trigonal SnCd$_5$S$_5$Se (P3m1), under 0.5 GPa; r2SCAN+rVV10 (remark: doubtful); hole effective mass (harmonic mean over directions) 0.447 mₑ
CuAu-ordered AlGaAs$_2$ (P-4m2); DFT (PBEsol) (remark: without LO-TO splitting); maximum zone-center phonon frequency (no LO-TO splitting) 367 cm^-1
monoclinic NiCo$_2$VSi$_2$ (P2$_1$/m); DFT (PBEsol); formation energy from the elements -0.58 eV per atom
rhombohedral Ir$_3$Ru$_4$ (R-3m); PET-OMat-S (machine-learned potential); cell volume per atom 14.1 Å^3/atom
LiGaGe (P63mc), +2% biaxial strain in the (0001) plane; AM05 (remark: doubtful); DOS near E$_F$ (about ±0.2 eV) 0.103 states/eV per atom
rhombohedral TaTiSi$_2$ (R-3m), +2% biaxial strain parallel to (0001); DFT (PBEsol); DOS near E$_F$ (about ±0.2 eV) 0.612 states/eV per atom; average Fermi velocity 4.067 10⁵ m/s
wurtzite AlSb; r2SCAN+D4 (remark: doubtful); average electron effective mass 0.16 mₑ; vs measured: AlSb (zincblende, F-43m): electron mass = 0.39 m_e (X minimum)
rhombohedral LaKO$_2$ (R-3m), +2.4% biaxial strain parallel to (10-10); DFT (PBEsol); hole effective mass (harmonic mean over directions) 1.611 mₑ
Sr2Ga3Al5 (P2); PET-OMat-S (machine-learned potential); lowest zone-centre optic mode frequency (negative when imaginary) 52.17 cm^-1
trigonal MoVSe$_2$ (P-3m1); MACE-MPA-0 (machine-learned potential); Voigt–Reuss–Hill shear modulus 43.19 GPa; Hill Young's modulus E$_H$ 109.7 GPa; stiffness matrix element C11 78.91 GPa; stiffness matrix element C12 55.01 GPa; stiffness matrix element C13 104.4 GPa; stiffness matrix element C33 254.9 GPa
monoclinic Ta$_2$LuLaO$_8$ (C2); DFT (PBE) (remark: doubtful); average electron effective mass 1.54 mₑ
rhombohedral AlTlSSe (R3m), +2.25% biaxial strain parallel to (0001); optB88-vdW; cell volume per atom 23.7 Å^3/atom
tetragonal Sn$_2$SSe (P4/mmm); DFT-LDA; bulk modulus B 62 GPa
monoclinic TiZr$_2$N$_3$ (P2$_1$/m); DFT (PBEsol); shortest Ti–neighbor distance in the first coordination shell 2.138 Å; largest Ti–ligand distance in the first coordination shell 2.205 Å
trigonal ScLaO$_3$ (P3m1); DFT (PBE); total (electronic + ionic) dielectric constant 25.7; vs measured: ScLaO3 (Pnma): static permittivity = 30 (298 K)
rock-salt KCl (Fm-3m); DFT (PBEsol); a 6.230 Å; crystal density 2.048 g/cc; avg. NN distance r$_{NN}$ 3.115 Å; vs measured: a = 6.29 Å (face-centered cubic, powder), density = 1.98 g/cm³ (sylvine)
orthorhombic ZnMgO$_2$ (Pmn2$_1$); hybrid DFT (HSE06); calculated bandgap energy 3.46 eV; vs measured: ZnMgO2 (alloy, P63mc): band gap = 4.5 eV (film)
cinnabar-type HgSe, cell parameters taken from HgS; PBE+D3(BJ); avg. NN distance r$_{NN}$ 2.556 Å; mean distance d$_{avg}$ of the 2 nearest atoms from the Se site 2.556 Å
AgCu2Sb (R-3m), at 4.5 GPa; DFT (r2SCAN); DOS near E$_F$ (about ±0.2 eV) 0.287 states/eV per atom
monoclinic Sn$_2$S$_3$Se (P2$_1$/m); r2SCAN+rVV10 (remark: doubtful: it includes the strain energy of another functional's geometry); relative energy E$_{rel}$ (reference: P2/m ordering) -1.149 meV/atom
trigonal Cd$_8$S$_7$Se (P3m1); DFT-LDA; formation energy from the elements -0.67 eV per atom
hexagonal MoSnS$_4$ (P-6m2), +2.4% biaxial strain parallel to (0001); vdW-DF-C09; strain energy E$_s$ 15.38 meV/atom; average in-plane stress (tensile positive) 5.107 GPa
GeBiSbSe$_4$, sheet; DFT (PBEsol) (remark: doubtful: the gap is so narrow that the bands may be crossed or inverted); calculated minimum vertical band gap 0.402 eV
rhombohedral GeSi$_3$ (R3m), -3% biaxial strain parallel to (0001); DFT (PBEsol) (remark: without LO-TO splitting); maximum zone-center phonon frequency (no LO-TO splitting) 515 cm^-1; vs measured: Si0.75Ge0.25 (diamond-type random alloy, Fd-3m): highest zone-centre phonon = 502 cm⁻¹ (film, 300 K, Raman scattering)
HfZr2TiSi4 (Pmm2), at 8 GPa; DFT-LDA; a 3.733 Å; b 7.594 Å; unit-cell parameter c 4.339 Å; crystal density 7.034 g/cc; avg. NN distance r$_{NN}$ 2.648 Å; shortest Ti–neighbor distance in the first coordination shell 2.624 Å
rhombohedral Cd$_2$SbCl (R3m); PET-OMat-S (machine-learned potential); formation energy from the elements -0.39 eV per atom
AgFe2Co3O8 (R3m); PBE+U; cell volume per atom 10.5 Å^3/atom
trigonal GaIn$_2$SeS$_3$ (P3m1), under 3 GPa; DFT-LDA; calculated bandgap energy 0.00 eV
ScYAl2O6 (P-3m1); DFT (PBE); crystal density 4.170 g/cc; avg. NN distance r$_{NN}$ 1.937 Å; a 3.359 Å; unit-cell parameter c 11.57 Å; mean distance d$_{avg}$ of the 6 nearest atoms from the Sc site 2.167 Å
Ag3As (Pmm2); optB86b-vdW; DOS near E$_F$ (about ±0.2 eV) 0.317 states/eV per atom; average Fermi velocity 7.202 10⁵ m/s
orthorhombic Ag$_2$S (Cmcm), -1.6% biaxial strain parallel to (001); HSE06@PBE; calculated bandgap energy 2.23 eV; vs measured: unstrained Ag2S (monoclinic phase I (distorted anti-PbCl2 type), P21/c): band gap = 0.9 eV (synchrotron IR transmission)
cubic PtVSi (F-43m); DFT (r2SCAN); DOS near E$_F$ (about ±0.2 eV) 0.616 states/eV per atom; average Fermi velocity 1.849 10⁵ m/s; spin polarization near the Fermi level 100 %; largest atomic spin magnetic moment 1.107 μ_B